First-principles data

[PBE0] HgZnTe2 (P3m1), uniaxially strained by +1% along [0001]: calculated minimum direct band gap = 1.423 eV
[PBE] Ge2InNbO6 (Amm2): D_calc = 5.047 g cm⁻³, mean nearest-neighbour distance = 1.935 angstrom, a = 7.930 angstrom, b-axis lattice constant = 6.051 angstrom, c lattice constant = 6.156 angstrom, average Ge-site bond length (3 nearest neighbors) = 2.031 angstrom
[PET-MAD-S 1.6 (machine-learned potential)] LiNbO2 (P63/mmc), biaxially strained by -1% in the (11-20) plane: average volume per atom = 9.4 Å³/atom [experiment: unstrained LiNbO2 (P63/mmc): volume = 9.66 Å³/atom (diffraction)]
[r2SCAN] Na2CoSnO4 (C2/m): minimum first-shell coordination distance d_min of Co = 2.118 angstrom, longest Co bond length in the first coordination shell = 2.215 angstrom
[PBE] RbLaIrO4 (I4mm), +2% biaxial (100) strain at constant perpendicular cell length: mean nearest-neighbour distance = 2.183 angstrom, minimum first-shell coordination distance d_min of Rb = 2.647 angstrom, longest Rb bond length in the first coordination shell = 2.980 angstrom
[PBE] Hg4S2SeTe (P3m1): lowest ω_opt(Γ) (< 0 if imaginary) = 17.51 cm-1
[PW91] MgPb2Se2Te (Imm2), biaxially strained by +1.5% in the (010) plane: calculated bandgap energy = 0.93 eV
[r2SCAN] CoNiGeSi (P21) (remark: doubtful: it includes the strain energy of another functional's geometry): enthalpy of formation = -0.23 eV atom⁻¹